Computed values

Compound; Symmetry; System; Theory; Remark; Volume [Å³/atom]; observed
beta-As2Te3; R-3m; -; r²SCAN+D3(BJ); -; 28; As2Te3 (C2/m): volume 28.47 Å³/atom (diffraction)
SiBr4; C2/c; at 8 GPa; PET-OMat-S+D3(BJ) (machine-learned potential); -; 24; SiBr4 (P21/c) at ambient pressure: volume 33.91 Å³/atom (147 K, diffraction)
ZrMn2P2; I4/mmm; -; SevenNet-l3i5 (machine-learned potential); doubtful: it relaxed to a cell whose proportions differ from the given one's by over 8%; 14; -
C12H12N2O2; P-1; at 3 GPa; rVV10; -; 8; -
He; Fm-3m; at 4.5 GPa; r²SCAN+D3(BJ); doubtful: two programs disagree under rVV10; 8; -
Pd3Sb2; Ibam; -; HSE06; -; 19; -
Pt5InGe; P4/mmm; +1.5% biaxial strain in the (001) plane; HSE06; -; 16; -
Fe5Co4Ni; P4/mmm; -; PBEsol; -; 11; -
Nb3TiSi2Sn2; P-3m1; P-3m1 order with 20% unlike pairs; r²SCAN; -; 19; -
NiAs-type VS; P63/mmc; at 10 GPa; AM05; -; 12; VS (P63/mmc) at ambient pressure: volume 14.21 Å³/atom (diffraction)
ordered CoAsTe0.75Se0.25; R3; -; HSE06; -; 17; -
LaMnSiN; P4/nmm; -; PET-OMat-S (machine-learned potential); -; 16; -